First-principles data

DFT-HSE06 predicts that HfAl₃C₃Si in R3m, #160 has a volume of 12.2 Å3/atom.

DFT (LDA) gives HgInAsSe in R3m a volume of 28.0 Å3/atom.

WC predicts that Li₄HF₃ in Pm-3m, #221 has a volume of 8.2 Å3/atom.

PET-OMat-S (machine-learned potential) predicts that Sc₅SnS₄ in I4/m, #87 has a volume of 19.4 Å3/atom.

PET-OMat-S (machine-learned potential) predicts that chalcopyrite CuInTe₂ (uniaxial strain ε = -2.25% along [001]) has a volume of 31.0 Å3/atom. Experiment gives unstrained CuInTe2 (I-42d) a volume of 29.33 Å³/atom (diffraction).

DFT-PBEsol gives Y₂Fe₂O₅ in P4₂/m, #84 a volume of 11.3 Å3/atom.

EAM (force field) predicts that WAu7 in I4/mmm (remark: doubtful: it relaxed to a cell whose proportions differ from the given one's by over 8%) has a volume of 17.2 Å3/atom.

GAM gives YHfGe in P4/nmm, #129 a volume of 23.1 Å3/atom.